Simulation summary

monoclinic Mo3Al2Ge4 (space group C2, No. 5) was studied in r2SCAN, where its shear modulus G equals 127 GPa and its Young's modulus equals 308 GPa.

orthorhombic RhIr2V3O12 (space group Imm2, No. 44) was studied in r2SCAN+U, where its shear modulus G equals 53 GPa and its Young's modulus equals 137 GPa.

Within r2SCAN, orthorhombic silver bismuth sulfide (AgBiS2) (space group Pnma, No. 62) is found to have a shear modulus G of 11 GPa and a Young's modulus of 31 GPa.

monoclinic NaTi2BrCl8 (space group C2/c, No. 15) was studied in r2SCAN+U+rVV10, where its shear modulus G equals 9 GPa and its Young's modulus equals 22 GPa.

Within r2SCAN, orthorhombic Cs2K2O (space group Cmcm, No. 63) is found to have a shear modulus G of 3 GPa and a Young's modulus of 8 GPa.

Within r2SCAN, hexagonal La2Th3Sn3B (space group P63/mcm, No. 193) is found to have a shear modulus G of 35 GPa and a Young's modulus of 89 GPa.

Within r2SCAN, rhombohedral Rb3KLi2Fe2F12 (space group R3m, No. 160) is found to have a shear modulus G of 25 GPa and a Young's modulus of 64 GPa.

orthorhombic Ac2Cu2O5 (space group Pbam, No. 55) was studied in r2SCAN+U, where its shear modulus G equals 66 GPa and its Young's modulus equals 170 GPa.

Within r2SCAN, tetragonal CdIn2SnP4 (space group I-42m, No. 121) is found to have a shear modulus G of 33 GPa and a Young's modulus of 85 GPa.

Within r2SCAN, tetragonal BeGe2Si3As2 (space group P-4m2, No. 115) is found to have a shear modulus G of 63 GPa and a Young's modulus of 151 GPa.

Within r2SCAN, Cs2KCuSiTe4 (space group P212121) is found to have a shear modulus G of 9 GPa and a Young's modulus of 21 GPa.

Ta3Co20B6 (space group Fm-3m) was studied in r2SCAN, where its shear modulus G equals 126 GPa and its Young's modulus equals 327 GPa.

monoclinic Sc3Hf4N8 (space group C2/m, No. 12) was studied in r2SCAN, where its shear modulus G equals 168 GPa and its Young's modulus equals 403 GPa.

ScTiB4 (space group P6/mmm) was studied in r2SCAN, where its shear modulus G equals 238 GPa and its Young's modulus equals 528 GPa.

Within r2SCAN, tetragonal Li2CaAg4 (space group I4/mmm, No. 139) is found to have a shear modulus G of 18 GPa and a Young's modulus of 48 GPa.

orthorhombic NiTi2O5 (space group Cmcm, No. 63) was studied in r2SCAN+U, where its shear modulus G equals 75 GPa and its Young's modulus equals 197 GPa.

monoclinic Pt2VO6 (space group C2/m, No. 12) was studied in r2SCAN+U, where its shear modulus G equals 63 GPa and its Young's modulus equals 171 GPa.

Within r2SCAN, NiAs-type beryllium selenide is found to have a shear modulus G of 21 GPa and a Young's modulus of 60 GPa.

Within r2SCAN+D4, rhombohedral PtTe (space group R-3m, No. 166) is found to have a shear modulus G of 9 GPa and a Young's modulus of 24 GPa.

orthorhombic KNaLiAs (space group Pmn21, No. 31) was studied in r2SCAN, where its shear modulus G equals 10 GPa and its Young's modulus equals 24 GPa.

Within PBEsol, Ta2Nb2V7Ge (space group P-3m1) is found to have a shear modulus G of 76 GPa and a Young's modulus of 203 GPa.

Within r2SCAN+U, orthorhombic NiPt3O4 (space group Cmmm, No. 65) is found to have a shear modulus G of 49 GPa and a Young's modulus of 136 GPa.

fluorite-type copper dialuminide was studied in PBEsol, where its shear modulus G equals 60 GPa and its Young's modulus equals 152 GPa. In the lab, CuAl2 (I4/mcm) shows a shear modulus of 41.4 GPa (4.2 K, ultrasonic pulse-echo). In the lab, CuAl2 (body-centred tetragonal, I4/mcm) shows a Young's modulus of 105 GPa.

Within r2SCAN+rVV10, orthorhombic Er15Ga2Si14 (space group Pmma, No. 51) is found to have a shear modulus G of 71 GPa and a Young's modulus of 172 GPa.

cubic HfRuTe (space group F-43m, No. 216) was studied in r2SCAN, where its shear modulus G equals 67 GPa and its Young's modulus equals 175 GPa.

triclinic CsIn5(TeO3)4Br8 (space group P1, No. 1) was studied in r2SCAN+rVV10, where its shear modulus G equals 15.4 GPa and its Young's modulus equals 38.6 GPa.

tetragonal AlSi2C4P (space group I-42m, No. 121) was studied in r2SCAN, where its shear modulus G equals 188 GPa and its Young's modulus equals 438 GPa.

Within r2SCAN, ScGe (space group Cmcm) is found to have a shear modulus G of 64 GPa and a Young's modulus of 158 GPa.

Within r2SCAN+rVV10, orthorhombic InAl2Sb3 (space group Imm2, No. 44) is found to have a shear modulus G of 29 GPa and a Young's modulus of 73 GPa.

Within r2SCAN, orthorhombic Mg2ZnN2 (space group Ibca, No. 73) is found to have a shear modulus G of 80 GPa and a Young's modulus of 200 GPa.

Within r2SCAN, orthorhombic CaNi2Al8 (space group Pbam, No. 55) is found to have a shear modulus G of 65 GPa and a Young's modulus of 159 GPa.

Within r2SCAN, orthorhombic Sc3InO2 (space group Pmmn, No. 59) is found to have a shear modulus G of 31 GPa and a Young's modulus of 82 GPa.